Computed values

According to DFT-HSE06, PtIrYSi₂ (space group P4/nmm) has a calculated VBM–CBM gap of 0.0 eV. According to DFT-r2SCAN, CuRh₄Ca₂Sb₃ (space group P4̄m2) has a calculated VBM–CBM gap of 0.0 eV. At the DFT-HSE06 level, AlMnO₃ (space group P1̄) shows a calculated VBM–CBM gap of 3.3 eV. At the DFT-r2SCAN level, Sr6ZnIn (space group I4/mmm) shows a calculated VBM–CBM gap of 0.0 eV. At the r2SCAN+rVV10 level, Ga₂YCeBr₂ (space group P3m1) shows a calculated VBM–CBM gap of 0.0 eV. At the r2SCAN+U level, Cu2FeAsO6 (space group P1) shows a calculated VBM–CBM gap of 0.6 eV. According to DFT-HSE06, GeSbTe₃ (space group R3̄) has a calculated VBM–CBM gap of 0.5 eV. According to DFT-HSE06, zinc(II) fluoride (space group Cmce) has a calculated VBM–CBM gap of 6.5 eV. Experiment gives ZnF2 (P42/mnm) a band gap of 7.0 eV. At the r2SCAN+rVV10 level, RbHgInBr4 (space group C2/m) shows a calculated VBM–CBM gap of 1.9 eV. At the DFT-HSE06 level, CdCaNa₂As₂ (space group Pmc2₁) shows a calculated VBM–CBM gap of 0.8 eV. At the DFT-HSE06 level, La₄Ge₃S₁₂ (space group R3c) shows a calculated VBM–CBM gap of 3.0 eV. According to DFT-HSE06, CeLa₂N₃ (space group C2/c) has a calculated VBM–CBM gap of 0.0 eV. At the DFT-HSE06 level, NpCeKS₄ (space group Imma) shows a calculated VBM–CBM gap of 2.1 eV. According to DFT-r2SCAN, RhCa₄Sb (space group C2/c) has a calculated VBM–CBM gap of 0.0 eV. According to DFT-HSE06, Ge2P2S6 (space group Pc) has a calculated VBM–CBM gap of 2.9 eV. According to DFT-HSE06, X2-lutetium monosilicate (space group C2/c) has a calculated VBM–CBM gap of 6.2 eV. Experimentally, it has an optical gap of 6.6 eV (8 K).